cubic Ga4ZrSc (F-43m), Ti substitutional on Zr (TiZr), 1 of 4 replaced / DFT (PBEsol) / electronic DOS in a window of about ±0.4 eV centered on the Fermi energy: 0.426 states/eV per atom
rhombohedral GaPt3Sc4 (R-3m) / DFT (PBEsol) / electronic DOS in a window of about ±0.4 eV centered on the Fermi energy: 0.650 states/eV per atom
rhombohedral BiKSSe (R3m) / rMS-RPBEl / me*: 0.23 mₑ
orthorhombic Sc3GeS2 (001) surface (Immm), t_film = 5.6 Å / r2SCAN+SOC / electronic DOS in a window of about ±0.2 eV centered on the Fermi energy: 0.540 states/eV per atom
rhombohedral GaIn2Sr4 (R-3m) / DFT (PBEsol) / V/N: 35.4 Å³/atom
tetragonal AlCuCoTa (110) surface (P4mm), t_film = 6.0 Å / hybrid DFT (HSE06) / calculated Eg: 0.00 eV
hexagonal Ir3ZrB4 (P6_3/m) / rMS-RPBEl / electronic DOS in a window of about ±0.4 eV centered on the Fermi energy: 0.258 states/eV per atom
Ti2CrCo (P4/mmm), (110) surface, 8.4 Å film / DFT (PBEsol) / electronic DOS in a window of about ±0.2 eV centered on the Fermi energy: 1.089 states/eV per atom / spin polarization P close to the Fermi level: -24.81 % / largest atomic spin magnetic moment: 2.057 μ_B
monoclinic Ga9Ag3Au10In2La6 (C2), middle pair / PET-MAD-S 1.6 (machine-learned potential) (remark: doubtful) / energy change ΔE on forming the pair from isolated defects: 0.078 eV
triclinic NbTa2B4 (P1) / hybrid DFT (HSE06) / calculated Eg: 0.00 eV
tetragonal TiSn2O4 (P4_2/mbc), As substitutional on Sn (AsSn), 1 of 8 replaced / optB88-vdW (remark: doubtful) / net spin magnetic moment per cell: 0.499 μ_B / largest atomic spin magnetic moment: 0.128 μ_B
In6AlSb7 (Imm2), neutral Al interstitial, 28-atom cell, from the pure elements / SCAN (remark: doubtful: it includes the strain energy of another functional's geometry) / ΔEf: 1.97 eV
tetragonal Ir3MnLa2Si4 (P-4m2), neutral Mn on the La site (MnLa), cell size N_atoms = 30 / HISS / electronic DOS in a window of about ±0.4 eV centered on the Fermi energy: 0.398 states/eV per atom / spin polarization P close to the Fermi level: 0.75 % / net spin magnetic moment per cell: 16.16 μ_B / largest atomic spin magnetic moment: 4.524 μ_B
orthorhombic Cu2La2O5 (Pbam) / r2SCAN+SOC / V/N: 12.4 Å³/atom; vs measured: volume = 12.52 Å³/atom (296 K, diffraction)
orthorhombic Cu4BaSe3 (Cmcm), As substitutional on Se (AsSe) (6-fold site), 1 of 12 replaced / hybrid DFT (HSE06) / calculated largest energy gap near the Fermi level: 0.246 eV / calculated energy gap between occupied and unoccupied states: 0.000 eV
orthorhombic Co3Zr2Si4 (110) surface (Cmce), t_film = 4.8 Å / DFT (r2SCAN) / specific surface energy: 2.31 J/m²